How well do first-principles methods describe K3EuGe3O8(OH)2 (Pnma)?

Volume: lab: 15.11 Å³/atom (296 K, diffraction) | calculated: r2SCAN meta-GGA 15.05 Å³/atom